DFT results

Within r2SCAN+rVV10, antimony on the tellurium site (site 2 of 2) in Ga3InS2Te2 (P3m1) (1 of 8 replaced) (remark: doubtful: the moment doesn't fit the electron count, so bands are partly filled on this k-mesh) is found to have a total spin moment per cell of 0.556 μB and a largest local magnetic moment (spin contribution) of 0.120 μB.

Within DFT-PBEsol, neutral platinum on the tin site in half-Heusler PtSnTi (24-atom supercell) is found to have an average displacement of first-nearest-neighbor atoms away from the defect site of 0.043 Å and a largest displacement of a host atom of 0.043 Å.

AgCrSeTe (Cm) was studied in HSEsol (remark: doubtful: the step to a band edge, which was taken from another method's bands, may not hold here), where its theoretical E_gap equals 0.3 eV.

Neutral beryllium on the nickel site in Be4NiSi (F-43m) (24-atom simulation cell, with respect to the elemental phases) was studied in DFT-PBE (remark: doubtful: it includes the strain energy of another functional's geometry), where its formation energy equals 2.3 eV.

Within PBE+D3(BJ), Ga4As3P (P-43m) is found to have a bulk modulus of 73 GPa.

C3Hf2Ti (10-10) (P-3m1) (8.3 Å thick film) was studied in DFT (r2SCAN), where its surface energy per unit area equals 4.2 J m-2.

fcc Ac was studied in DFT-PBEsol, where its average volume per atom equals 42 Å³/atom.

B1 HRb (110) (8.4 Å thick film) was studied in HSE06@PBE, where its theoretical E_gap equals 3.1 eV. In experiments on bulk HRb (Fm-3m), the band gap is 4.91 eV (powder, optical transmission).

3C-CSi (110) (H-capped slab of thickness 7.7 Å) was studied in PBE+D3(BJ), where its electron affinity χ equals 3.0 eV.

The (100) surface of ThCr2Si2-type BaPd2As2 (I4/mmm) (4.4 Å film) was studied in PET-OMAD-S (machine-learned potential), where its surface energy per unit area equals 0.6 J m-2.

A two-dimensional crystal of S3SeW2 (Pm) (2L) was studied in HSE06@PBE (remark: doubtful), where its valence band maximum below the vacuum level equals 5.4 eV.

Within DFT-PBE, a neutral In vacancy in a sheet of BiInSe3 (20-atom cell) is found to have a vertical distance between the top and bottom atoms of 6.910 Å, an average displacement of first-nearest-neighbor atoms away from the defect site of 0.082 Å and a largest displacement of a host atom of 0.386 Å.

Within DFT-PBEsol, N substituting for C in CsY2CAs (P4mm) (1 in 6) (remark: doubtful) is found to have a total spin moment per cell of 0.244 μB and a largest local magnetic moment (spin contribution) of 0.011 μB.

fcc Ni (111) (16.3 Å thick film) was studied in DFT-PBE, where its WF equals 5.0 eV. Measurements on it find a work function of 5.22 eV (fcc, single crystal, (111) face, thermionic emission).

alpha-quartz GeO2 (0001) (P3121) (17.1 Å thick film) was studied in DFT-PBEsol, where its electron affinity χ equals 5.1 eV.

A sheet of Sn2SSe3 (Cm) (2 layers) was studied in HSE06@PBE (remark: doubtful), where its electron affinity χ equals 5.0 eV.

The (010) surface of InGaAl2N4 (Cm) (8.1 Å film) was studied in PBE0@PBE, where its valence band maximum below the vacuum level equals 6.7 eV.

Within DFT-PBE, AsIn6P3Sb2 (P31m) is found to have a shear modulus (VRH average) of 23.82 GPa, a Young's modulus (Voigt–Reuss–Hill average) of 61.22 GPa, a frequency of the highest optical mode at Γ in the computed cell of 286.1 cm⁻¹, an In2AsP–In2SbP mixing energy (P3m1 endmembers as reference) of -0.362 meV atom⁻¹, a Poisson's ratio (Hill) of 0.285 and a Vickers hardness (empirical model) of 3.597 GPa.

Within DFT (LDA), a neutral C vacancy in Ti2CN (R-3m) (28-atom cell) is found to have an average displacement of first-nearest-neighbor atoms away from the defect site of 0.102 Å and a largest displacement of a host atom of 0.105 Å.

Neutral tin on the selenium site (site 5 of 6) in HfPtSe6Sn (P3m1) (36-atom simulation cell, with respect to the elemental phases) was studied in MACE-MPA-0+D3(BJ) (machine-learned potential), where its formation energy equals 1.0 eV.

A two-dimensional crystal of Br3CdClMn was studied in WC, where its theoretical E_gap equals 1.9 eV.

Within HSE03, a sheet of InGa7Se5S3 is found to have an electron affinity χ of 3.9 eV.

Within BLYP, HgTe (F-43m) is found to have a frequency of the highest optical mode at Γ in the computed cell of 105.3 cm⁻¹.

Hg2MgS2Se (100) (I-4m2) (6.3 Å thick film) was studied in DFT-PBEsol, where its valence band maximum below the vacuum level equals 5.4 eV.

Al2GaInP4 (Cm) was studied in MACE-MPA-0 (machine-learned potential), where its average volume per atom equals 22 Å³/atom.

Within DFT (LDA), a neutral hydrogen vacancy in a sheet of HSi3 (Si-rich limit, 32-atom supercell) (remark: doubtful) is found to have a formation energy of 1.5 eV.

Within DFT-PBEsol, FePd (11-20) (R-3m) (6.7 Å thick film) is found to have a WF of 4.5 eV.

CrNbP2W2 (110) (P4mm) (6.8 Å thick film) was studied in DFT-PBE (remark: doubtful), where its average nearest-neighbor distance equals 2.425 Å, its slab thickness between the outermost nuclei equals 5.554 Å and its closest atom–atom distance equals 2.323 Å.

Al3As4In2Sb (Cm) was studied in DFT (r2SCAN), where its electron effective mass equals 0.09 mₑ.

Within DFT-PBE, substitutional molybdenum in fcc Tc (1 of 27 replaced) is found to have an electronic density of states near the Fermi level (within about 0.4 eV) of 1.072 states/eV per atom.

Within PET-OMAD-S (machine-learned potential), a neutral C vacancy in Nb2CSn MAX phase (P63/mmc) (32-atom cell, from the pure elements) is found to have a formation energy of 2.3 eV.

Within DFT-PBEsol, CP4Zr4 (100) (I4/mmm) (6.9 Å thick film) is found to have an average nearest-neighbor distance of 2.396 Å, a slab thickness between the outermost nuclei of 5.045 Å and a closest atom–atom distance of 2.088 Å.